Simulation summary

Q: What does vdW-DF-cx give for TaWN2 (P3m1, trigonal)?
A: The volume is 12.3 Å³/atom.

Q: What does GFN1-xTB (tight binding) give for luzonite-type In0.25Ga0.75As?
A: The volume is 24.3 Å³/atom.

Q: What does PBEsol give for ZnO (R3m, rhombohedral) (+3% uniaxial strain parallel to [0001])?
A: The volume is 11.9 Å³/atom.
Measurements on unstrained ZnO (P63mc) find a volume of 11.80 Å³/atom (diffraction).

Q: What does revTPSS give for RuIrW2 (P4/mmm, tetragonal)?
A: The volume is 14.5 Å³/atom.

Task: estimate the MACE-MPA-0 (machine-learned potential) result for Mg7S2Se3Te2 (R3m, rhombohedral) (+2% equibiaxial strain in (0001)).
Answer: volume 28.6 Å³/atom

Q: What does r2SCAN give for CuPtCaGe2 (I-4m2, tetragonal)?
A: The volume is 18.1 Å³/atom.

Task: estimate the PBEsol result for GaMn2Y2 (Cmmm, orthorhombic).
Answer: volume 19.0 Å³/atom

Q: What does TM give for RhAgSe2 (R-3m, rhombohedral)?
A: The volume is 18.9 Å³/atom.

Q: What does MACE-MPA-0 (machine-learned potential) give for MoNb2Ta3 (Cmmm, orthorhombic)?
A: The volume is 17.8 Å³/atom.

Task: estimate the HSE06 result for ordered MgS0.5Te0.5 (I-42d, tetragonal) (external pressure of 1 GPa).
Answer: volume 27.0 Å³/atom

Task: estimate the LDA result for SnZrScC (P-3m1, trigonal).
Answer: volume 17.3 Å³/atom

Q: What does PET-OMAD-S (machine-learned potential) give for příbramite (CuSbSe2) (Pnma, orthorhombic)?
A: The volume is 23.0 Å³/atom.

Task: estimate the PBEsol result for ScYN2 (R3m, rhombohedral).
Answer: volume 12.7 Å³/atom

Q: What does optPBE-vdW give for VAlCs2Te4 (C2, monoclinic)?
A: The volume is 41.8 Å³/atom.

Task: estimate the PET-MAD-S 1.6 (machine-learned potential) result for AlLaCa2N (P4/mmm, tetragonal).
Answer: volume 24.4 Å³/atom

Task: estimate the PBEsol result for PbCaF6 (R-3, rhombohedral).
Answer: volume 12.6 Å³/atom